Simulation summary

We ran r²SCAN on Cs2Co4Se3S (Amm2, No. 38) (remark: doubtful; without LO-TO splitting) and found that its ω_max(Γ) is 308 cm-1.

When Ga5AlN6 (C222, No. 21) is calculated with PET-OMat-S (machine-learned potential), the V/N is 11.6 Å³ per atom.

As measured, unstrained CeO2 (fluorite, Fm-3m) has a smallest direct gap of 3.37 eV (powder, diffuse reflectance). When ceria (CeO2) (Fm-3m, No. 225) (+1.5% biaxial strain in the (111) plane, other dimensions held) is calculated with GGA-PBEsol, the calculated minimum direct energy gap is 1.962 eV.

We ran MS0 on BaAl3Si (I4mm, No. 107) and found that its mean density of states in a window of roughly ±0.2 eV centred on E_F is 0.271 states/eV per atom.

When In6P4SbAs (Cm) (+3% biaxial strain in the (010) plane) is calculated with GFN1-xTB (tight binding) (remark: without LO-TO splitting), the ω_max(Γ) is 315 cm-1.

We ran GW (G0W0@HSE06) on InGa2BP4 (R3m, No. 160) (+0.5% biaxial strain in the (0001) plane) and found that its calculated minimum direct energy gap is 1.068 eV.

When BaAuAs2 (Cmcm, No. 63) is calculated with GGA-PBEsol, the V/N is 24.2 Å³ per atom.

When Ba2BiSbO6 (R-3) is measured, the volume is 15.66 Å³/atom (diffraction). We ran HSE on rhombohedral Ba2BiSbO6 and found that its V/N is 15.6 Å³ per atom.

When Ti2GeN (P63/mmc, No. 194) is calculated with MS-PBEl, the V/N is 12.8 Å³ per atom.

When CoNi2Al3 (P4/mmm, No. 123) is calculated with GGA-PBEsol, the V/N is 11.6 Å³ per atom.

When InGa3AlSb5 (R3m, No. 160) is calculated with PET-OMAD-S (machine-learned potential), the enthalpy of formation is -0.10 eV/atom.

We ran r²SCAN on CaZn2Si2 (I4/mmm, No. 139) and found that its V/N is 17.9 Å³ per atom.

Experiment gives Ge (Fd-3m) a thermal conductivity of 0.59 W/(cm K) (cubic). We ran PET-OMat-S (machine-learned potential) on diamond-cubic Ge and found that its average κ_L at room temperature is 48.75 W/(m K) and its mean κ_lat of the monoisotopic crystal at room temperature is 54.33 W/(m K).

When InAl2BN4 (P-42m, No. 111) (+2% biaxial strain in the (001) plane) is calculated with r²SCAN, the calculated band-gap energy is 2.30 eV.

When YSF (Pnma, No. 62) is calculated with GGA-PBEsol (remark: without LO-TO splitting), the ω_max(Γ) is 444 cm-1.

We ran SevenNet-l3i5+D3(BJ) (machine-learned potential) on La2Au2S5O (P1) and found that its V/N is 22.0 Å³ per atom.